Simulation summary

PET-OMat-S (machine-learned potential) predicts that Y3ScAu4 (P4/mmm) (remark: without LO-TO splitting) has a top zone-centre optical mode of 190 1/cm.
PET-OMAD-S (machine-learned potential) predicts that LaLuY2O6 (Pm) (+0.5% uniaxial strain along [100]) (remark: doubtful: it relaxed to a cell whose proportions differ from the given one's by over 8%) has a strain energy of 0.063 meV/atom and a uniaxial tensile stress (negative in compression) of 0.344 GPa.
r²SCAN+D4 gives trigonal Ca3S2Se (P-3m1) (remark: doubtful: it includes the strain energy of another functional's geometry) an enthalpy of formation of -2.4 eV per atom.
GGA-PBEsol gives rhombohedral Mg2CdZnO4 (R3m) a second-order elastic constant C13 of 97.92 GPa, a second-order elastic constant C33 of 300.9 GPa, a second-order elastic constant C44 of 68.33 GPa, a νH of 0.291, a longitudinal sound velocity vl (polycrystalline) of 6.702 km s⁻¹ and a polycrystalline shear wave velocity of 3.640 km s⁻¹.
GGA-PBEsol predicts that TaGa2Al3 (P-4m2) has a volume of 17 Å³/atom.
HISS gives SrNiP (P-6m2) (on the lattice of SrPtP) (remark: doubtful) a maximum spin magnetic moment on a single atom of 0.176 μ_B.
HSE predicts that tetragonal CuAgCoBr4 (I-4) has an a of 6.104 angstrom, a c-axis length of 11.07 angstrom, a volumetric mass density of 4.428 g/cm³, an average nearest-neighbour interatomic distance of 2.479 angstrom, a shortest bond length from Ag to its first coordination sphere of 2.724 angstrom and a longest Ag–X distance (X = first-shell neighbor) of 2.724 angstrom.
GGA-PBEsol predicts that TaCu2In (Fm-3m) (+3% biaxial strain in the (110) plane) (remark: without LO-TO splitting) has a top zone-centre optical mode of 192 1/cm.
CHGNet 0.3.0 (machine-learned potential) predicts that rhombohedral KNO3 (R3m) (-0.5% equibiaxial strain in (10-10)) has a volume of 16 Å³/atom. When unstrained KNO3 (R3m) is measured, the volume is 15.04 Å³/atom (123 K, diffraction).
r²SCAN predicts that hexagonal NbIrCo (P63/mmc) has an a of 4.232 angstrom, a c-axis length of 5.344 angstrom, a volumetric mass density of 13.79 g/cm³, an average nearest-neighbour interatomic distance of 2.519 angstrom, a shortest bond length from Co to its first coordination sphere of 2.443 angstrom and a longest Co–X distance (X = first-shell neighbor) of 2.785 angstrom.
SCAN predicts that orthorhombic ZrPtGa2 (Cmcm) has a mean density of states in a window of roughly ±0.4 eV centred on EF of 0.383 states/eV per atom.
r²SCAN gives triclinic MnCr2Se4 (P-1) (remark: doubtful) a Voigt–Reuss–Hill shear modulus of 36.23 GPa, a Young's modulus (Voigt–Reuss–Hill average) of 90.86 GPa, a maximum spin magnetic moment on a single atom of 4.393 μ_B, a νH of 0.254, a longitudinal sound velocity vl (polycrystalline) of 4.454 km s⁻¹ and a polycrystalline shear wave velocity of 2.557 km s⁻¹.